Computed values

BeS3SeZn3 (R3m) by PET-OMAD-S (machine-learned potential) → formation enthalpy -0.81 eV per atom
HfN3NbTi (Cmcm) by r2SCAN (remark: doubtful: it includes the strain energy of another functional's geometry) → formation enthalpy -1.71 eV per atom
FeNiP2S6 (C2) by rev-vdW-DF2 → formation enthalpy -0.33 eV per atom
dicobalt germanide (Co2Ge) (Pnma) by r2SCAN (remark: doubtful: it includes the strain energy of another functional's geometry) → formation enthalpy -0.02 eV per atom
MgO2Sn (P4mm) by vdW-DF-cx (remark: doubtful: it includes the strain energy of another functional's geometry) → formation enthalpy -1.83 eV per atom
GeSiTaZr (Pmm2) by PET-OMAD-S (machine-learned potential) → formation enthalpy -0.42 eV per atom
HfSnGe2O8 (Cmm2) by LAK → formation enthalpy -2.37 eV per atom
B3N4Sc (Pmm2) by PBE+D3(BJ) → formation enthalpy -0.50 eV per atom
AuIn3Sn4 (C2/m) by LDA (remark: doubtful: it includes the strain energy of another functional's geometry) → formation enthalpy 0.04 eV per atom
Ga3P2Sb (P3m1) by r2SCAN+D3(BJ) → formation enthalpy -0.33 eV per atom
diplatinum silicide (Pt2Si) (Pnma) by SevenNet-l3i5 (machine-learned potential) → formation enthalpy -0.64 eV per atom; vs expt.: Pt2Si (I4/mmm): formation enthalpy = -190 kJ/mol, or -0.64 eV/atom (298.15 K, calorimetry)
NbO4Ta (P2_1/c) by vdW-DF-cx (remark: doubtful: it includes the strain energy of another functional's geometry) → formation enthalpy -2.70 eV per atom
Mo2O3S3 (Cmm2) by LDA (remark: doubtful: it includes the strain energy of another functional's geometry) → formation enthalpy -1.15 eV per atom
SbPbS2 (P63/mmc) by PBE → formation enthalpy -0.06 eV per atom
AlGa4InN6 (P3m1) by PBE (remark: doubtful: it includes the strain energy of another functional's geometry) → formation enthalpy -0.41 eV per atom
monoclinic Nb6C5 (C2/m) by PET-OMat-S (machine-learned potential) → formation enthalpy -0.59 eV per atom
AsGa3PSb (P3m1) by PET-OMAD-S (machine-learned potential) → formation enthalpy -0.23 eV per atom
NiZn (R-3m), started as CuPt type by WC → formation enthalpy -0.18 eV per atom
ISbSi (P3m1) by rev-vdW-DF2 → formation enthalpy 0.05 eV per atom
BiGaIn2O6 (R3) by LDA → formation enthalpy -1.85 eV per atom
S3SnSr (R3m) by PET-OMat-S (machine-learned potential) → formation enthalpy -0.75 eV per atom
CuReO4 (Fd-3m) by PBEsol → formation enthalpy -1.23 eV per atom
FNi2ScSe3 (P-6m2) by PBEsol → formation enthalpy -1.15 eV per atom
HfNb3N4 (R-3m) by revTPSS (remark: doubtful: it includes the strain energy of another functional's geometry) → formation enthalpy -1.28 eV per atom
Ba3Al2In2 (Immm) by MS2 (remark: doubtful: it includes the strain energy of another functional's geometry) → formation enthalpy -0.33 eV per atom
NiSi8Ti3 (Pm-3m) by LAK → formation enthalpy 0.02 eV per atom
Au2CuIn3Sn6 (P3m1) by PBEsol → formation enthalpy -0.05 eV per atom
HgMg3S3Te (Cm) by PBEsol → formation enthalpy -1.00 eV per atom
B3N2P (C2/m) by PET-OMat-S (machine-learned potential) (remark: doubtful: it includes the strain energy of another functional's geometry) → formation enthalpy -0.54 eV per atom
Pb4S2SeTe (Cmmm) by PBEsol → formation enthalpy -0.46 eV per atom
As2C6Mn21 (Fm-3m) by PBE → formation enthalpy -0.06 eV per atom
WPtSe4 (P3m1) by r2SCAN+rVV10 → formation enthalpy -0.33 eV per atom